compound	symmetry	system	method	remark	highest zone-center phonon [cm⁻¹]	observed
CuInSe₂	R3̄m	at the lattice parameters of YCuSe₂	PET-MAD-S 1.6 (machine-learned potential)	without LO-TO splitting	289	unstrained CuInSe2 (I-42d): highest zone-centre phonon 212 cm⁻¹ (unpolarised far-infrared reflectivity)